Computed values

RuCoNiSi6 in P3m1; DFT (PBEsol); density of states N(E) averaged over approximately EF ± 0.2 eV: 0.345 states/eV per atom
Sr4Co6SeO16 in Fmm2, No. 42; PBE+U; E_form: -1.9 eV per atom
CeBa2NbO6 in P4/mmm, No. 123; SevenNet-l3i5 (machine-learned potential) (remark: without LO-TO splitting); maximum zone-center phonon frequency (no LO-TO splitting): 587 cm⁻¹
Ba3Ti2SnO9 in Pmm2, No. 25; rigid-ion Morse (force field) (remark: doubtful); average volume per atom: 13 Å^3/atom
TaTi3Si4 in Pmmm, No. 47, at 3 GPa; PET-MAD-S 1.6 (machine-learned potential); average volume per atom: 14 Å^3/atom
KLaSn2O6 in P4/mmm, No. 123, -1% [001] uniaxial strain; DFT (PBEsol); lattice parameter along the a axis: 4.060 angstrom; unit-cell parameter c: 8.103 angstrom; volumetric mass density: 6.358 g/cm³; mean NN distance: 2.181 angstrom; shortest Sn–neighbor distance in the first coordination shell: 1.997 angstrom; longest Sn bond length in the first coordination shell: 2.054 angstrom
Mg2SSe in R-3m, No. 166; vdW-DF; calculated energy band gap: 2.1 eV
Hf2SSe3 in P-3m1, No. 164, (0001) in-plane biaxial strain of +2%; CHGNet 0.3.0+D3(BJ) (machine-learned potential); average volume per atom: 24 Å^3/atom
NiCoSi2 in P2_1, No. 4, constrained to the IrCoSi2 lattice; DFT (PBE); mean NN distance: 2.383 angstrom; mean Ni-site bond distance (CN = 13): 2.643 angstrom
VNbN in P3m1; MACE-MPA-0 (machine-learned potential) (remark: without LO-TO splitting); maximum zone-center phonon frequency (no LO-TO splitting): 494 cm⁻¹
MoSnS3Se in Pm, No. 6; DFT (PBEsol); density of states N(E) averaged over approximately EF ± 0.2 eV: 0.332 states/eV per atom
TiWAl6 in P4/mmm, No. 123; EAM (force field) (remark: doubtful: it relaxed to a cell whose proportions differ from the given one's by over 8%; without LO-TO splitting); maximum zone-center phonon frequency (no LO-TO splitting): 286 cm⁻¹
HfNbC2 in P4/mmm, No. 123; r2SCAN meta-GGA; density of states N(E) averaged over approximately EF ± 0.2 eV: 0.281 states/eV per atom; Fermi velocity averaged over the Fermi surface: 7.519 10⁵ m/s; isotropic shear modulus μ (Hill approximation): 204.7 GPa; Hill Young's modulus EH: 493.1 GPa; C11: 540.2 GPa; C12: 165.1 GPa
Ge2Si9C in P3m1, No. 156; DFT (PBEsol); E_form: 0.2 eV per atom
gray Se, at 6 GPa; r2SCAN+D3(BJ); average volume per atom: 22 Å^3/atom; vs measured: Se (P3121) at ambient pressure: volume 27.26 Å³/atom (diffraction)
InBN2 in R3m, No. 160, at 5 GPa; PET-OMAD-S (machine-learned potential); average volume per atom: 10 Å^3/atom